* Ba₃Sm₄O₉ [C2/m, #12]: r2SCANh atomic volume 17.4 Å3/atom
* Mn₂SiTe₄ [Pnma, #62]: r2SCAN+rVV10 atomic volume 28.3 Å3/atom
* CaFe₂ScN₃ [Pmmm, #47]: DFT (r2SCAN) atomic volume 12.6 Å3/atom
* Mn₉C₂N₄ [P4₂/mnm, #136]: r2SCAN+rVV10 atomic volume 10.2 Å3/atom
* Y₂Sc₃Ni₃ [Pccn, #56]: DFT (r2SCAN) atomic volume 20.1 Å3/atom
* Be₂SiC₂ [P6₃mc, #186]: r2SCANh atomic volume 8.4 Å3/atom
* CrNb₂S₄ [P3̄m1, #164]: r2SCAN+rVV10 atomic volume 17.1 Å3/atom
* Co₂RhZn₂ [I4/mmm, #139]: optB86b-vdW atomic volume 12.3 Å3/atom
* BiTi₂O₅ [P1̄, #2]: r2SCAN+U+rVV10 atomic volume 12.8 Å3/atom
* CaCu5-type LaNi₅: DFT (r2SCAN) atomic volume 14.0 Å3/atom [expt.: volume 14.46 Å³/atom (diffraction)]
* Sn₂TeO₆ [P2₁/c, #14], spin-unpolarized: r2SCAN+rVV10 atomic volume 13.0 Å3/atom
* Zn3Bi2 [P42/nmc], no spin: r2SCAN+rVV10 atomic volume 26.2 Å3/atom
* Cu₃GeSi₂O₉ [P1̄, #2]: r2SCAN+U atomic volume 16.1 Å3/atom
* In₂NbO₃ [P2₁/c, #14]: DFT (r2SCAN) atomic volume 16.7 Å3/atom
* Na₃TbHfO₅ [C2/m, #12]: DFT (r2SCAN) atomic volume 13.0 Å3/atom
* Mo₅N₆ [P6₃/mcm, #193]: DFT (r2SCAN) atomic volume 10.4 Å3/atom
* OsZn₃ [P6₃/mmc, #194]: DFT (r2SCAN) atomic volume 13.6 Å3/atom
* Na₃Mn₂P₃ [Imma, #74]: DFT (r2SCAN) atomic volume 19.7 Å3/atom
* SbSI [P3m1]: optB86b-vdW atomic volume 30.8 Å3/atom [expt.: SbSI (Pnma): volume 29.49 Å³/atom (diffraction)]
* Sc₂ZrNi₃Si₃ [P6̄m2, #187]: DFT (r2SCAN) atomic volume 14.7 Å3/atom
* Fe₃Co₃Zn₂ [R3̄m, #166]: DFT (r2SCAN) atomic volume 11.8 Å3/atom
* YCu [I4₁/amd, #141]: DFT (r2SCAN) atomic volume 21.7 Å3/atom
* BaW₂O₇ [P2₁/c, #14]: r2SCAN+rVV10 atomic volume 13.3 Å3/atom
* MnGaSi [Cmmm]: DFT (r2SCAN) atomic volume 14.3 Å3/atom
* Ta₇Si [P4/mmm, #123]: DFT (r2SCAN) atomic volume 17.4 Å3/atom
* CuFeSi₂N₄ [Pc, #7]: r2SCAN+rVV10 atomic volume 10.1 Å3/atom
* ordered Mg₀.₅Cd₀.₅Sb [R3m, #160]: r2SCAN+rVV10 atomic volume 32.4 Å3/atom
* ScCoBi₇ [P3m1, #156]: r2SCAN+rVV10 atomic volume 30.3 Å3/atom
* Mg₂HfAs [P4/nmm, #129]: r2SCAN+rVV10 atomic volume 20.3 Å3/atom
* In4WO5 [C2/m]: DFT (r2SCAN) atomic volume 19.2 Å3/atom
* CuAu₅Se₃ [P2₁/m, #11]: r2SCAN+rVV10 atomic volume 23.1 Å3/atom
* CuMgGe₃N₅ [Cc, #9]: DFT (r2SCAN) atomic volume 11.4 Å3/atom